DFT results

Cr2PdF8 (space group #2) was studied in r2SCAN+U, where its volume equals 13.2 Å³ per atom.
Within DFT (r2SCAN), V9ON8 (space group P-6m2) is found to have a bulk modulus of 349 GPa.
Within DFT (r2SCAN), WSi2N4 (space group P63/mmc) is found to have a bulk modulus of 112 GPa.
Within r2SCAN+rVV10, Sb2Te3(001) surface (space group #62) is found to have an ionization energy of 4.94 eV.
Within DFT-PBEsol, WAlO4 (space group #31) is found to have a bulk modulus of 127 GPa.
Zn12CaLi (space group #226) was studied in DFT (LDA), where its shear modulus equals 58 GPa and its Young's modulus equals 143 GPa.
Within r2SCAN, of the electrons alone, at long wavelengths, Ge2As2S7 (space group Fdd2) is found to have a refractive index of 1.900 and a birefringence of 0.312.
Within r2SCAN+rVV10, Ga2SbAs (space group #31) is found to have a magnetic moment of 0.00 μB per atom.
Within hybrid DFT (HSE06), Al2Rh2Ru2TiZr (space group #99) is found to have a formation energy of -1.19 eV per atom.
Measurements on KSbS2 (C2/c) find a band gap of 1.67 eV (polycrystal, 300 K, database entry flagged as not calculated). Within DD-r2SCANH with spin-orbit coupling, KSbS2 (space group #9) is found to have a computed band gap of 3.10 eV.
Ti5Al4ScN10 (space group #156) was studied in DFT (r2SCAN), where its volume equals 10.1 Å³ per atom.
Within DD-RSH-CAM with spin-orbit coupling, MoBa2O5 (space group #108) is found to have a computed excess of the least direct gap over the band gap by DD-RSH-CAM of 0.03 eV.
Mo4Sc3LuC8 (space group #166) was studied in DFT (r2SCAN), where its formation energy equals -0.41 eV per atom.
Within DFT (r2SCAN), Ti2ScB4C(0001) surface (space group #166) is found to have a surface energy of 3.54 J/m².
Within strained cells' stresses (r2SCAN+rVV10), Au2PdSi2Se6 (space group #55) (temperature: 900, bands: hse06, carriers: holes, doping: 19) is found to have a longitudinal modulus, as AMSET was given it of 36 GPa.
CdMg2As2 (space group #156) was studied in hybrid DFT (HSE06), where its computed band gap equals 1.00 eV.